Crystal	Space group	System	Theory	Remark	Result	measured
In2SeS	-	sheet	GGA-PBEsol	doubtful	electron affinity χ 4.5 eV	-
Si3Ge5	P3m1	Mn substituting for Si (site 1 of 3), 1 in 12	GGA-PBE	doubtful: the moment doesn't fit the electron count, so bands are partly filled on this k-mesh	net magnetic moment of the simulation cell (spin only) 3.409 Bohr magnetons; largest on-site spin moment 3.283 Bohr magnetons	-
BiSbSn2O7	Imma	-	BLYP	doubtful	electron effective mass m* 0.57 mₑ	-
TaNbN	P3m1, trigonal	C$_\text{i}^{0}$, 27-atom cell	GGA-PBEsol	-	electronic DOS in a window of about ±0.4 eV centered on the Fermi energy 0.449 states/eV per atom	-
ordered Sc$_{0.5}$In$_{0.5}$N	P4/mmm, tetragonal	(110) surface plane, 4.5 Å film	GGA-PBE	-	electron affinity χ 3.5 eV	-
Ni$_{3}$S$_{4}$	I4$_{1}$/amd, tetragonal	Cu$_\text{Ni}$ (4-fold site), 1 in 12	optB88-vdW	doubtful: it includes the strain energy of another functional's geometry	substitution energy E$_{sub}$ 0.5 eV	-
B19 WIr	Pmma, orthorhombic	(100) surface plane, 13.3 Å film	r²SCAN	-	workfunction 5.0 eV	-
HfTiSn2S8	P1	Bi substituting for Sn (site 2 of 2), 1 in 4	PBE+D3(BJ)	-	electronic DOS in a window of about ±0.4 eV centered on the Fermi energy 0.182 states/eV per atom	-
ordered AlP$_{0.5}$As$_{0.5}$	P3m1, trigonal	(11$\bar{2}$0) surface plane, 9.9 Å film	PBE+D3(BJ)	doubtful: it includes the strain energy of another functional's geometry	γ$_{surf}$ 0.9 J m-2	-
TiSi	Cmmm, orthorhombic	(010) surface plane, 10.3 Å film	GGA-PBEsol	-	γ$_{surf}$ 1.4 J m-2	-
Fe	Fm$\bar{3}$m, cubic	(111) surface plane, 5.9 Å film	GGA-PBEsol	doubtful	electronic DOS in a window of about ±0.2 eV centered on the Fermi energy 1.640 states/eV per atom	-
PdNiBiSb	P3m1, trigonal	(11$\bar{2}$0) surface plane, 4.1 Å film	GGA-PBE	-	electronic DOS in a window of about ±0.2 eV centered on the Fermi energy 0.572 states/eV per atom	-
GeC	P$\bar{6}$m2, hexagonal	-	r²SCAN	-	calculated largest gap near E$_{F}$ 0.774 eV; calculated HOMO-LUMO energy gap ΔE$_{HL}$ 0.774 eV	-
α-NaS	P-62m	(10-10) surface, 11.1 Å film	GGA-PBE	-	γ$_{surf}$ 0.4 J m-2	-
Cu$_{2}$GaBSe$_{4}$	I$\bar{4}$, tetragonal	(100) surface plane, 13.3 Å film	GGA-PBEsol	-	electron affinity χ 4.7 eV	-
La$_{3}$YAs$_{4}$	I4/mmm, tetragonal	Hf$_\text{Y}$, 1 in 4	GGA-PBE	-	substitution energy E$_{sub}$ 1.4 eV	-
RuIr	P-6m2	-	GGA-PBE	-	electronic DOS in a window of about ±0.2 eV centered on the Fermi energy 0.868 states/eV per atom; average v$_{F}$ 5.607 10⁵ m/s	-
CaBrCl	P2/m, monoclinic	(110) surface plane, 14.2 Å film	DFT-LDA	-	calculated direct gap E$_{g}$,dir 4.334 eV	-
α-MgH2	P42/mnm	(001) surface, 18.0 Å film	PBEsol+D3(BJ)	-	electron affinity χ 2.1 eV	-
WMoS3Se	-	Sc substituting for Mo in a sheet, 25% Sc	r²SCAN	doubtful	workfunction 5.9 eV	-
BaTiO$_{3}$	Amm2, orthorhombic	Pb$_\text{Ba}$, 1 in 8	r2SCANh	doubtful: the step to a band edge, which was taken from another method's bands, may not hold here	calculated largest gap near E$_{F}$ 3.331 eV; calculated HOMO-LUMO energy gap ΔE$_{HL}$ 3.331 eV	BaTiO3 (P4mm): band gap = 3.3 eV (n-type)
zinc-blende AlP	-	(110) surface plane, 11.6 Å film	GGA-PBE	-	calculated E$_{g}$ 1.2 eV	bulk AlP (F-43m): band gap = 2.45 eV (300 K, indirect)
bcc K	-	-	GGA-PBE	-	mean atomic volume 72 A^3/atom	volume = 72.23 Å³/atom (78 K, diffraction)
rutile IrO$_{2}$	-	(001) surface plane, 6.3 Å film	GGA-PBEsol	-	γ$_{surf}$ 2.6 J m-2	-
VTiCN	R3m	(11-20) surface, 7.4 Å film	GGA-PBEsol	-	workfunction 3.8 eV	-
chalcopyrite AgInSe$_{2}$	I$\bar{4}$2d, tetragonal	-	rev-vdW-DF2	doubtful: it includes the strain energy of another functional's geometry	formation energy from the elements -0.4 eV atom⁻¹	formation enthalpy = -241.8 kJ/mol
LaTaO$_{4}$	P2/c, monoclinic	(010) surface plane, 11.3 Å film	r2SCAN+D3(BJ)-ATM	-	γ$_{surf}$ 0.8 J m-2	-
MoSi$_{2}$C$_{3}$	P3m1, trigonal	-	MS2	-	electronic DOS in a window of about ±0.4 eV centered on the Fermi energy 0.267 states/eV per atom	-
Ca$_{8}$SCl$_{15}$	Cm, monoclinic	close pair	PBE+D3(BJ)	doubtful: the reference from which the result counts may be unsound	pair interaction energy (negative = attractive) -2.767 eV	-
AgCuO	P4322	(100) surface, 13.2 Å film	optB88-vdW	-	workfunction 5.5 eV	-
Hg3AsSe3SI	P63mc	sheet, 1 layer	PBEsol+D3(BJ)	-	electron effective mass m* 0.35 mₑ	-
InSbNi$_{2}$O$_{6}$	R3, rhombohedral	V$_\text{Sb}^{0}$, 40-atom cell	GGA-PBE	not the ground state	net magnetic moment of the simulation cell (spin only) 11 Bohr magnetons; largest on-site spin moment 1.495 Bohr magnetons	-